DFT results

WC run on HgCdTe2 (Pmn2_1) finished: mean atomic volume = 37 Å³/atom
PBEsol run on ZnAl5Y4 (Amm2) finished: mean atomic volume = 22 Å³/atom
HSE06 run on M'-YTaO4 (P2/c) finished: mean atomic volume = 12 Å³/atom [observed: volume = 12.22 Å³/atom (diffraction)]
HSE06 run on OsK2O2Cl4 (I4/mmm) finished: mean atomic volume = 25 Å³/atom [observed: volume = 23.76 Å³/atom (diffraction)]